First-principles data

InP in #136
functional: DFT-r2SCAN
theoretical density: 4.464 g cm⁻³
mean NN distance: 2.536 Å
lattice parameter along the a axis: 7.199 Å
c-axis length: 4.185 Å
shortest interatomic distance involving In: 2.536 Å
experiment: InP (cubic, F-43m): density 4.79 g/cm³

SrAu4Ag in F-43m
functional: DFT-r2SCAN
theoretical density: 13.21 g cm⁻³
mean NN distance: 2.947 Å
lattice parameter along the a axis: 7.908 Å
mean Au-site bond distance (CN = 6): 2.796 Å

NPS in #145
functional: DFT-r2SCAN
theoretical density: 2.609 g cm⁻³
mean NN distance: 1.742 Å
lattice parameter along the a axis: 5.329 Å
c-axis length: 5.980 Å
mean S-site bond distance (CN = 2): 2.118 Å

HfIrPdSc in #216
functional: DFT-r2SCAN
theoretical density: 12.42 g cm⁻³
mean NN distance: 2.830 Å
lattice parameter along the a axis: 6.537 Å
mean Pd-site bond distance (CN = 8): 2.830 Å

Au₂Ga₄Sc in #166
functional: DFT-r2SCAN
theoretical density: 9.499 g cm⁻³
mean NN distance: 2.639 Å
lattice parameter along the a axis: 4.350 Å
c-axis length: 22.97 Å
mean Au-site bond distance (CN = 11): 2.869 Å

AlGeNa in #216
functional: DFT-PBEsol
theoretical density: 3.241 g cm⁻³
mean NN distance: 2.732 Å
lattice parameter along the a axis: 6.310 Å
mean Na-site bond distance (CN = 4): 2.732 Å

GeSe₂ in #186
functional: r²SCAN+rVV10
theoretical density: 5.577 g cm⁻³
mean NN distance: 2.557 Å
lattice parameter along the a axis: 3.597 Å
c-axis length: 12.25 Å
mean Ge-site bond distance (CN = 6): 2.558 Å
experiment: GeSe2 (orthorhombic): density 4.345 g/cm³

CuIr₂Mo in #139
functional: DFT-PBEsol
theoretical density: 16.45 g cm⁻³
mean NN distance: 2.670 Å
lattice parameter along the a axis: 3.855 Å
c-axis length: 7.389 Å
mean Ir-site bond distance (CN = 12): 2.688 Å

Au₂SSnTe₃Zn in #8
functional: DFT-r2SCAN
theoretical density: 7.096 g cm⁻³
mean NN distance: 2.536 Å
lattice parameter along the a axis: 8.563 Å
unit-cell edge length b: 8.746 Å
c-axis length: 7.531 Å
β (conventional cell): 124.5 degrees

alpha-MoO3 in Pnma
functional: DFT-PBEsol
theoretical density: 4.593 g cm⁻³
mean NN distance: 1.893 Å
lattice parameter along the a axis: 5.360 Å
unit-cell edge length b: 7.413 Å
c-axis length: 5.239 Å
mean Mo-site bond distance (CN = 6): 1.895 Å
experiment: density 4.69 g/cm³ (298 K), a = 13.853, b = 3.696, c = 3.961 Å (293 K, diffraction, on the paper's own axes)

AsLuNi in #194
functional: DFT-PBEsol
theoretical density: 10.19 g cm⁻³
mean NN distance: 2.508 Å
lattice parameter along the a axis: 3.970 Å
c-axis length: 7.371 Å
mean Lu-site bond distance (CN = 12): 2.941 Å

CaGa₂Se₄ in #66
functional: DFT-r2SCAN
theoretical density: 4.612 g cm⁻³
mean NN distance: 2.512 Å
lattice parameter along the a axis: 6.279 Å
unit-cell edge length b: 10.65 Å
c-axis length: 10.67 Å
average distance from Se to its 2 nearest neighbors: 2.423 Å
experiment: CaGa2Se4 (BaIn2Se4 type, Fddd): density 4.68 g/cm³ (directly measured density)

CaSnZn₂ in #225
functional: DFT-r2SCAN
theoretical density: 5.701 g cm⁻³
mean NN distance: 3.014 Å
lattice parameter along the a axis: 6.961 Å
mean Zn-site bond distance (CN = 10): 3.108 Å

S₂Se₃TeTi₃ in #1
functional: r²SCAN+rVV10
theoretical density: 4.735 g cm⁻³
mean NN distance: 2.491 Å
lattice parameter along the a axis: 6.112 Å
unit-cell edge length b: 6.114 Å
c-axis length: 7.094 Å
mean Ti-site bond distance (CN = 6): 2.543 Å

Ga2AlN2As in P3m1
functional: DFT-r2SCAN
theoretical density: 5.184 g cm⁻³
mean NN distance: 2.031 Å
lattice parameter along the a axis: 3.394 Å
c-axis length: 8.650 Å
mean As-site bond distance (CN = 4): 2.338 Å

Pb3In2O5Se in P4/mmm
functional: DFT-HSE06
theoretical density: 8.853 g cm⁻³
mean NN distance: 2.369 Å
lattice parameter along the a axis: 4.158 Å
c-axis length: 10.96 Å
Pb-site bond distance averaged over the first neighbor shell: 2.864 Å